Simulation summary

Within DFT-LDA, tetragonal GeSi₄C₅ (space group I4̄m2) is found to have a cell volume per atom of 10.5 Å^3/atom.
Within DFT (PBE), orthorhombic PbAs₂S₄ (space group Pnma) (at p = 1.5 GPa) is found to have a cell volume per atom of 22.2 Å^3/atom. Experimentally, PbAs2S4 (Pnma) at ambient pressure has a volume of 23.16 Å³/atom (diffraction).